DD-RSH-CAM with spin-orbit coupling predicts that Ba2ScSbO6 in Fm-3m has a calculated bandgap of 6.94 eV. As measured, Ba2ScSbO6 (Fm-3m) has a band gap of 4.2 eV (powder, diffuse reflectance).

G0W0 with spin-orbit coupling gives LiNbO2 in P63/mmc, hexagonal a calculated bandgap of 2.39 eV.

hybrid DFT (HSE06) predicts that OsIn3 in P42/mnm, tetragonal has a calculated bandgap of 0.79 eV.

hybrid DFT (HSE06) predicts that AgB26N27 in Cm, monoclinic has a calculated bandgap of 2.08 eV.

hybrid DFT (HSE06) predicts that KNdW2O8 in C2/m (remark: 4f levels left out) has a calculated bandgap of 5.17 eV.

DFT (r2SCAN) gives C40 VGe2 a calculated bandgap of 0.00 eV.

hybrid DFT (HSE06) predicts that BaNd2ZnO5 in I4/mcm, tetragonal (remark: 4f levels left out) has a calculated bandgap of 4.51 eV.

r²SCANh gives CaTiTeO6 in P312, trigonal a calculated bandgap of 4.07 eV.

r²SCANh gives ordered In0.75Al0.25P in P-43m, cubic a calculated bandgap of 2.21 eV. When In0.75Al0.25P (alloy, P63mc) is measured, the band gap is 2.05 eV (nanostructure, 300 K, cathodoluminescence).

r²SCANh gives CuMg14AlO16 in Pmmm, orthorhombic a calculated bandgap of 2.29 eV.

hybrid DFT (HSE06) predicts that Rb2KGdI6 in C2, monoclinic has a calculated bandgap of 4.20 eV.

G0W0 with spin-orbit coupling gives ScInTe3 in Cmc21, orthorhombic a calculated bandgap of 1.08 eV.

DFT (r2SCAN) gives Sc2MnNi3 in P63/mmc a calculated bandgap of 0.00 eV.

DFT (r2SCAN) gives RbAlF4 in Pmmn, orthorhombic a calculated bandgap of 8.24 eV.

DFT (r2SCAN) predicts that Pt7Cd in Fm-3m, cubic has a calculated bandgap of 0.00 eV.

hybrid DFT (HSE06) predicts that Ba4ZrN4 in P-1 has a calculated bandgap of 1.80 eV.